Simulation summary

compound & space group & case & functional & remark & result & experiment \\
\hline
anti-CdI2-type CTa2(11-20) surface & - & t_film = 4.6 Å & DFT-PBEsol & - & mean distance to the nearest neighbour 2.099 Å; distance between the film's outermost nuclei 3.006 Å; shortest distance between two atoms 2.070 Å & - \\
tetragonal ordered Cd0.5Zn0.5In2O4 & I-4m2, tetragonal & point defect H(O) (next to 3 In and 1 Zn), 1 of 16 replaced & DFT-PBEsol & - & substitution energy 4.07 eV & - \\
trigonal AgCuCl2(11-20) surface & P3m1, trigonal & t_film = 3.9 Å & DFT-PBEsol & doubtful: it includes the strain energy of another functional's geometry & surface energy 0.09 J/m2 & - \\
trigonal ordered K1.5Na0.5SeO3 & P-3, trigonal & - & r²SCAN+D3(BJ) & - & volume 16.6 Å³/atom & - \\
orthorhombic Ga3PAsSb(100) surface & Imm2, orthorhombic & t_film = 4.1 Å & DFT-PBE & - & ionization energy 4.72 eV & - \\
tetragonal BaO2(110) surface & - & t_film = 8.0 Å & DFT-r2SCAN & - & mean distance to the nearest neighbour 1.890 Å; distance between the film's outermost nuclei 5.302 Å; shortest distance between two atoms 1.491 Å & - \\
orthorhombic WPtPd & Imm2, orthorhombic & - & DFT-PBEsol & - & lowest optical phonon at the zone centre (negative if imaginary) 118.9 cm⁻¹ & - \\
rhombohedral MgAl4 & R-3m, rhombohedral & - & MEAM (force field) & - & volume 17.8 Å³/atom & - \\
monoclinic YTaO4(001) surface & P2_1, monoclinic & t_film = 15.9 Å & DFT-PBEsol & - & computed smallest direct gap 2.749 eV & bulk YTaO4 (C2/c): optical gap = 5.0 eV (single crystal, absorption edge from Tauc plots of polarized transmittance) \\
rhombohedral Y2O3 & R-3c, rhombohedral & - & PET-OMAD-S+D3(BJ) (machine-learned potential) & - & volume 14.0 Å³/atom & Y2O3 (Ia-3): volume = 14.87 Å³/atom (diffraction) \\
tetragonal ordered Hf0.5Zr0.5O2 & P-4m2, tetragonal & neutral point defect Hf(i), 24-atom supercell, referenced to the pure elements & PET-OMat-S (machine-learned potential) & - & formation energy 4.00 eV & - \\
monoclinic TaWS4 & Cm, monoclinic & nanosheet, 2-layer & DFT (LDA) & - & density of states within about 0.2 eV of the Fermi level 0.415 states/eV per atom & - \\
In4AlAs4Sb & I-4 & - & DFT-PBEsol & - & formation energy -0.21 eV/atom & - \\
monoclinic BiSb3S2Te4(010) surface & Cm, monoclinic & t_film = 6.3 Å & DFT-PBE & - & computed smallest direct gap 0.221 eV & - \\
orthorhombic TiSn2O6 & C222, orthorhombic & - & DFT-r2SCAN & doubtful: it includes the strain energy of another functional's geometry & energy of mixing from TiO2 and SnO2 in the P6222 structure -12.74 meV/atom & - \\
monoclinic LaYO3(010) surface & P2_1/m, monoclinic & t_film = 3.7 Å & HSE06@PBE & - & electron affinity 1.20 eV & - \\
GeSb2STe3 & R3m & neutral Ge-on-Te antisite (next to 6 Sb), 28-atom cell & rev-vdW-DF2 & - & computed gap between filled and empty levels 0.000 eV & - \\
orthorhombic InSe & Pnnm, orthorhombic & - & r²SCAN+D3(BJ) & - & volume 26.3 Å³/atom & - \\
hexagonal Li7Mg & P-6m2, hexagonal & point defect Ag(Mg), 1 of 6 replaced & PBE+D4 & - & density of states within about 0.4 eV of the Fermi level 0.430 states/eV per atom & - \\
rhombohedral CrCl3 & R-3, rhombohedral & nanosheet, 1 monolayer & LDA (VWN)+U & - & largest spin moment on one atom 2.912 μB & - \\
orthorhombic ScNbSi2(100) surface & Pmn2_1, orthorhombic & t_film = 3.7 Å & DFT-PBEsol & - & ionization energy 4.15 eV & - \\
tetragonal Nb3Ga2 & P4/mbm, tetragonal & neutral point defect V(Nb) (6-fold site), 30-atom simulation cell, Ga-rich chemical potentials & MACE-MPA-0 (machine-learned potential) & - & formation energy 1.81 eV & - \\
orthorhombic ordered BaGe0.5Si0.5 & Amm2, orthorhombic & - & DFT-PBEsol & - & lattice constant a 4.168 Å; lattice constant b 4.984 Å; lattice constant c 11.98 Å & - \\
C15 CaAl2 & Fd-3m, cubic & point defect Pb(Al), 1 of 16 replaced & DFT-r2SCAN & - & lattice constant a 8.049 Å; mean distance from the doped site to its 6 nearest neighbours 2.981 Å; change in volume per atom 2.351 % & - \\